First-principles data

Experimentally, InSe (layered, R3m) has an electron affinity of 4.45 eV (few layers). At the DFT-LDA level, a free-standing 2D crystal of monoclinic InSe (4 ML) shows a conduction band minimum below the vacuum level of 4.46 eV.

According to r²SCAN, the (010) surface of YGaAl2N4 in C2/m (6.1 Å film) has a conduction band minimum below the vacuum level of 2.39 eV.

According to GGA-PBEsol, a (10-10)-oriented surface of trigonal K2GeF6 (4.9 Å thick) has a conduction band minimum below the vacuum level of 1.22 eV.

At the PBE+D3(BJ) level, a free-standing 2D crystal of hexagonal InS in P-6m2, No. 187 (1 monolayer) shows a conduction band minimum below the vacuum level of 4.50 eV.

According to HSE06@PBE, a free-standing 2D crystal of trigonal CdH2O2 in P-3m1, No. 164 (4 ML) has a conduction band minimum below the vacuum level of 2.08 eV.

At the GGA-PBEsol level, a (100)-oriented surface of orthorhombic Na3LiAgCl3Br2 in Imm2, No. 44 (7.9 Å thick) shows a conduction band minimum below the vacuum level of 3.13 eV.

At the r²SCAN level, a (11-20)-oriented surface of rhombohedral Sn2GeSi in R3m, No. 160 (d_slab = 4.2 Å, hydrogen termination) shows a conduction band minimum below the vacuum level of 3.19 eV.

According to SCAN, a (100)-oriented surface of tetragonal B2AlN3 in I-4m2, No. 119 (8.2 Å thick) has a conduction band minimum below the vacuum level of 3.80 eV.

At the GGA-PBEsol level, the (110) surface of zinc-blende BP in F-43m (19.2 Å film) shows a conduction band minimum below the vacuum level of 5.20 eV.

Experiment gives AlAs (zincblende, F-43m) an electron affinity of 3.5 eV (298 K). According to HSE, a (110)-oriented surface of zinc-blende AlAs in F-43m, No. 216 (14.1 Å thick) has a conduction band minimum below the vacuum level of 4.33 eV.

At the GGA-PBEsol level, the (100) surface of Al2GaAs3 in I-4m2 (8.0 Å film) shows a conduction band minimum below the vacuum level of 4.25 eV.

At the GGA-PBEsol level, a (100)-oriented surface of tetragonal YSc2InN4 in I-4m2, No. 119 (9.2 Å thick) shows a conduction band minimum below the vacuum level of 2.76 eV.